With HSE, we obtain for ZnMgCd6S6Se2 in #42 a calculated band gap of 2.15 eV. With DD-RSH-CAM, we obtain for ZnCa2SeO6 in #148 a calculated smallest direct gap of 4.459 eV. Calculations on CuAg9 in #83 with GGA-PBEsol yield a lowest optical phonon at the zone centre (negative if imaginary) of 80.49 cm⁻¹. With LDA, we obtain for CuAuBr6 in #143 (remark: doubtful: it includes the strain energy of another functional's geometry) an energy relative to the R-3 order of 4.162 meV/atom. Calculations on 6R-TaSe2 in R3m (at 1.5 GPa) with HSE06+D3(BJ) yield a volume of 19.7 Å³/atom. In the lab, TaSe2 (P63/mmc) at ambient pressure shows a volume of 21.58 Å³/atom (diffraction). With HSE, we obtain for Ba5Bi4 in Cmce a calculated smallest direct gap of 0.820 eV. With HSE, we obtain for Au4PdY in #216 a formation energy of -0.53 eV/atom. With PBEsol+SOC, we obtain for Cr2FeSrO8 in #164 (uniaxial strain ∥ [11-20]: -1%) a magnetic moment of 0.33 μB/atom. Calculations on C10H6Ga2F4N4 in #12 (uniaxial strain ∥ [001]: +1.5%) with HISS (remark: doubtful) yield a hole mass (harmonic mean over directions) of 3.088 m_e. Calculations on 4Hb-TaS2 ((0001) in-plane biaxial strain of +1.5%, no out-of-plane cell relaxation) with LDA+SOC yield a density of states within about 0.4 eV of the Fermi level of 0.557 states/eV per atom. With r²SCAN, we obtain for Mg4ZnTe5 in R-3m a lattice constant a of 4.173 Å, a lattice constant c of 51.20 Å, a density of 5.164 g/cm³ and a mean distance to the nearest neighbour of 2.943 Å. Calculations on LuNi2 Laves phase in Fd-3m (on the lattice of PuNi2) with optPBE-vdW yield a largest spin moment on one atom of 0.000 μB, a Poisson's ratio (Hill average) of 0.327, a longitudinal speed of sound in a polycrystal of 4.046 km/s, a transverse speed of sound in a polycrystal of 2.052 km/s and an elastic Debye temperature of 276.3 K. Measurements on unstrained LuNi2 (F-43m) find a Debye temperature of 278 K (polycrystal, calorimetric, Cp/T against T² below 4 K). With LAK, we obtain for Pt2ZrSe5Te in #8 a calculated band gap of 0.68 eV. Calculations on Al2Ni2RhCu in #38 with HISS yield a density of states within about 0.2 eV of the Fermi level of 0.309 states/eV per atom. Calculations on MoNb3Hf2N6 in #38 ((001) in-plane biaxial strain of -3%, no out-of-plane cell relaxation) with r²SCAN yield a mean distance to the nearest neighbour of 2.155 Å, a shortest distance from Hf to its first shell of neighbours of 2.187 Å and a longest distance from Hf to its first shell of neighbours of 2.259 Å. Calculations on Ni2Sr2SiGe5 in #38 with BLYP (remark: doubtful: it includes the strain energy of another functional's geometry) yield a formation energy of -0.33 eV/atom.